According to SevenNet-0 (machine-learned potential), NbHf3Sr4O12 (space group No. 2) has a shear modulus (VRH average) of 66.83 GPa, a modulus of elasticity (Hill average) of 174.6 GPa, a maximum phonon frequency at Γ (simulation cell) of 736.7 cm^-1, a formation energy referenced to the Pnma phases of SrHfO3 and SrNbO3 of 24.76 meV atom⁻¹, a Poisson's ratio (Voigt–Reuss–Hill average) of 0.306 and a longitudinal wave velocity of the polycrystalline aggregate of 5.836 km/s. According to SevenNet-l3i5 (machine-learned potential), NiPtSi (space group No. 216) has a shear modulus (VRH average) of 34.68 GPa, a modulus of elasticity (Hill average) of 97.20 GPa, a c11 of 211.5 GPa, a c12 of 140.3 GPa and a c44 of 34.08 GPa. According to PET-MAD-S 1.6 (machine-learned potential), ordered Hf0.5Zr0.5Si (space group No. 11) has a shear modulus (VRH average) of 90.31 GPa and a modulus of elasticity (Hill average) of 221.4 GPa. According to DFT-PBEsol, ordered Sn0.5Ge0.5O2 (space group No. 65) has a shear modulus (VRH average) of 94.04 GPa and a modulus of elasticity (Hill average) of 241.1 GPa. At the PET-OMAD-S (machine-learned potential) level, Cd3Zn2S3TeSe (space group P1) shows a shear modulus (VRH average) of 20.76 GPa, a modulus of elasticity (Hill average) of 55.62 GPa, a maximum phonon frequency at Γ (simulation cell) of 305.8 cm^-1, a formation energy referenced to the Cm phases of Cd3Zn2S3Se2 and Cd3Zn2S3Te2 of 3.177 meV atom⁻¹, a Poisson's ratio (Voigt–Reuss–Hill average) of 0.339 and a longitudinal wave velocity of the polycrystalline aggregate of 4.049 km/s. According to MACE-MPA-0 (machine-learned potential), AgTeSe2 (space group No. 139) has a shear modulus (VRH average) of 22.87 GPa, a modulus of elasticity (Hill average) of 60.67 GPa, a maximum phonon frequency at Γ (simulation cell) of 132.5 cm^-1, a Poisson's ratio (Voigt–Reuss–Hill average) of 0.326, a longitudinal wave velocity of the polycrystalline aggregate of 3.610 km/s and a vt (polycrystal) of 1.833 km/s. At the MACE-MPA-0 (machine-learned potential) level, Ta2ScYO8 (space group No. 1) shows a shear modulus (VRH average) of 76.28 GPa, a modulus of elasticity (Hill average) of 199.6 GPa, a maximum phonon frequency at Γ (simulation cell) of 778.6 cm^-1, a formation energy referenced to the P21 phases of YTaO4 and ScTaO4 of 7.038 meV atom⁻¹, a Poisson's ratio (Voigt–Reuss–Hill average) of 0.308 and a longitudinal wave velocity of the polycrystalline aggregate of 6.136 km/s. According to PET-OMat-S (machine-learned potential), Ni4MoTi (space group No. 12) has a shear modulus (VRH average) of 76.17 GPa and a modulus of elasticity (Hill average) of 202.3 GPa. According to DFT-PBE, Na3AuO (space group Pm-3m) has a shear modulus (VRH average) of 23.88 GPa, a modulus of elasticity (Hill average) of 58.90 GPa, a c11 of 73.80 GPa, a c12 of 18.37 GPa, a c44 of 21.61 GPa and a maximum phonon frequency at Γ (simulation cell) of 371.6 cm^-1. According to DFT-PBE, ordered AlAs0.5Sb0.5 (space group No. 8) has a shear modulus (VRH average) of 33.19 GPa and a modulus of elasticity (Hill average) of 83.17 GPa. At the PET-OMat-S (machine-learned potential) level, ordered HfZr1.5Ti0.5CN2 (space group No. 38) shows a shear modulus (VRH average) of 154.3 GPa, a modulus of elasticity (Hill average) of 380.5 GPa, a maximum phonon frequency at Γ (simulation cell) of 600.7 cm^-1 and a formation energy referenced to the I4mm phases of HfZr2CN2 and HfTi2CN2 of 29.82 meV atom⁻¹. At the MACE-MPA-0 (machine-learned potential) level, AlInO3 (space group No. 12) shows a shear modulus (VRH average) of 64.92 GPa, a modulus of elasticity (Hill average) of 168.9 GPa, a Poisson's ratio (Voigt–Reuss–Hill average) of 0.301, a longitudinal wave velocity of the polycrystalline aggregate of 6.639 km/s, a vt (polycrystal) of 3.542 km/s and a Debye characteristic temperature from elastic data of 512.0 K. At the PET-OMAD-S (machine-learned potential) level, InNb3N4 (space group No. 221) shows a shear modulus (VRH average) of 83.27 GPa, a modulus of elasticity (Hill average) of 223.6 GPa and a maximum phonon frequency at Γ (simulation cell) of 514.1 cm^-1. In the lab, CaTiO3 (Pnma) shows a shear modulus of 106 GPa (ultrasonic interferometry). According to DFT-PBEsol, cubic CaTiO3 (space group Pm-3m) has a shear modulus (VRH average) of 111.0 GPa, a modulus of elasticity (Hill average) of 278.8 GPa, a c11 of 367.0 GPa, a c12 of 101.7 GPa and a c44 of 98.56 GPa. Measurements on Cu0.5Ni0.5 (alloy, Fm-3m) find a Young's modulus of 200 GPa (film, homogeneous annealed foil, (111) texture, in-plane, microtensile test). According to MACE-MPA-0 (machine-learned potential), L10 NiCu has a shear modulus (VRH average) of 63.65 GPa, a modulus of elasticity (Hill average) of 167.6 GPa, an enthalpy of mixing ΔH_mix with respect to pure Fm-3m copper and Fm-3m nickel of 45.46 meV atom⁻¹, a Poisson's ratio (Voigt–Reuss–Hill average) of 0.316, a longitudinal wave velocity of the polycrystalline aggregate of 5.175 km/s and a vt (polycrystal) of 2.682 km/s. At the PET-OMat-S (machine-learned potential) level, Pt2GeSi (space group Pmma) shows a shear modulus (VRH average) of 46.93 GPa and a modulus of elasticity (Hill average) of 127.9 GPa.